{"formula": "HgS", "sg": "P3221", "case": "on the lattice of HgSe", "xc": "hybrid DFT (HSE06)", "theoretical band gap [eV]": 2.93, "observed": "unstrained HgS (trigonal): band gap = 2.0 eV (approximate value)"}
{"formula": "InAlPSb", "sg": "Pmm2", "xc": "HSE06@PBE", "theoretical band gap [eV]": 0.86}
{"formula": "ordered Cd0.5Zn0.5Te", "sg": "P-4m2", "xc": "GW (G₀W₀@PBE)", "theoretical band gap [eV]": 1.66}
{"formula": "vacancy-ordered double perovskite potassium hexachlorotitanate", "case": "+1.6% strain along the [110] axis, no transverse cell relaxation", "xc": "DFT-LDA", "theoretical band gap [eV]": 1.95}
{"formula": "TiFeO4", "sg": "C222", "xc": "DFT (PBEsol)", "theoretical band gap [eV]": 0.00}
{"formula": "Mo6PbS8 Chevrel phase", "xc": "GFN1-xTB (tight binding)", "theoretical band gap [eV]": 0.00}
{"formula": "ordered Ga0.5Al0.5N", "sg": "P3m1", "case": "biaxially strained by +2% in the (11-20) plane", "xc": "GW (G₀W₀@PBE)", "theoretical band gap [eV]": 3.86}
{"formula": "PbBr2 (lead bromide)", "sg": "Pnma", "case": "[100] axis strained uniaxially by -2%", "xc": "HSE06@PBE", "theoretical band gap [eV]": 3.24}
{"formula": "3C-SiC", "sg": "F-43m", "case": "-1.5% uniaxial strain along [001], other dimensions held", "xc": "HSE06@PBE", "theoretical band gap [eV]": 2.10, "observed": "unstrained SiC (3C, F-43m): band gap = 2.36 eV (approximate)"}
{"formula": "4H-zinc sulfide", "sg": "P63mc", "case": "biaxially strained by +0.8% in the (0001) plane", "xc": "DFT-LDA", "theoretical band gap [eV]": 2.06, "observed": "unstrained ZnS (4H, P63mc): band gap = 3.85 eV"}
{"formula": "ZrCl4", "sg": "P2/c", "case": "-1.2% uniaxial strain along [100]", "xc": "HSE06@PBE", "theoretical band gap [eV]": 5.19}
{"formula": "Cs2ScTlCl6", "sg": "Fm-3m", "case": "+1.6% biaxial strain in the (001) plane", "xc": "rSCAN", "theoretical band gap [eV]": 3.73}
{"formula": "TiSi3O8", "sg": "P3m1", "case": "+3% biaxial strain in the (10-10) plane", "xc": "optB88-vdW", "theoretical band gap [eV]": 3.83}
{"formula": "ordered Zr0.75Hf0.25O2", "sg": "Pmm2", "xc": "DFT (PBEsol)", "theoretical band gap [eV]": 4.09}
{"formula": "CdZn4O5", "sg": "I-4m2", "case": "on the lattice of MgZn4O5", "xc": "DFT (r2SCAN)", "theoretical band gap [eV]": 0.77}
{"formula": "As2SeTe2", "sg": "C2/m", "xc": "r2SCAN+D3(BJ)", "theoretical band gap [eV]": 0.00, "observed": "As2SeTe2 (amorphous): optical gap = 0.83 eV (298 K, photon energy where absorption coefficient is about 8 cm-1, optical transmission)"}
{"formula": "WNb3", "sg": "R-3m", "case": "lattice fixed to that of WMo3", "xc": "WC", "theoretical band gap [eV]": 0.00}
{"formula": "α-lead(II) oxide", "xc": "hybrid DFT (HSE06)", "theoretical band gap [eV]": 1.92, "observed": "band gap = 1.9 eV (tetragonal alpha-PbO, optical measurement)"}
{"formula": "SnSiO4", "sg": "P-421m", "xc": "HSEsol", "theoretical band gap [eV]": 3.51}
{"formula": "HfSSe", "sg": "P3m1", "case": "biaxially strained by +0.5% in the (0001) plane", "xc": "GW (G₀W₀@PBE)", "theoretical band gap [eV]": 1.36}
{"formula": "MgZn2O3", "sg": "P3m1", "xc": "GW (G₀W₀@PBE)", "theoretical band gap [eV]": 2.74, "observed": "MgZn2O3 (alloy, P63mc): band gap = 3.99 eV (film, optical transmission)"}
{"formula": "Zr4Al3", "sg": "P6/mmm", "case": "biaxially strained by +2.4% in the (0001) plane", "xc": "PW91", "theoretical band gap [eV]": 0.00, "observed": "unstrained Zr4Al3 (P6/mmm): band gap = 0 eV (metallic, no gap)"}
{"formula": "MoTe2", "case": "sheet, +4.5% uniaxial strain in its plane, at right angles to a shortest lattice vector", "xc": "HSE06@PBE", "theoretical band gap [eV]": 1.49}
{"formula": "cubic cesium lead fluoride", "case": "[111] axis strained uniaxially by +1%", "xc": "DFT (PBE)", "theoretical band gap [eV]": 2.86}
{"formula": "Li4CaHgSn2", "sg": "R-3m", "xc": "DFT (PBEsol)", "theoretical band gap [eV]": 0.00}
{"formula": "In2SeS", "sg": "P-6m2", "case": "-1% biaxial strain in the (0001) plane", "xc": "r2SCAN+D3(BJ)", "theoretical band gap [eV]": 1.19}
{"formula": "InLi7O4", "sg": "C2/m", "xc": "DFT (PBEsol)", "theoretical band gap [eV]": 0.61}
{"formula": "HfO2 (hafnium oxide)", "sg": "Pbcn", "xc": "PBE0", "theoretical band gap [eV]": 7.13, "observed": "HfO2 (phase not stated): band gap = 5.6 eV"}
{"formula": "ordered MoTe0.5Se0.5", "sg": "P3m1", "xc": "optB88-vdW", "theoretical band gap [eV]": 0.00}
{"formula": "HfSnS2Se2", "case": "sheet, lattice fixed to that of HfTiS2Se2", "xc": "DFT (PBEsol)", "theoretical band gap [eV]": 0.00}
{"formula": "half-Heusler VFeSb", "xc": "DFT (r2SCAN)", "theoretical band gap [eV]": 0.60}
{"formula": "alpha-germanium selenide", "sg": "Pnma", "xc": "hybrid DFT (HSE06)", "theoretical band gap [eV]": 1.40, "observed": "band gap = 1.16 eV (orthorhombic)"}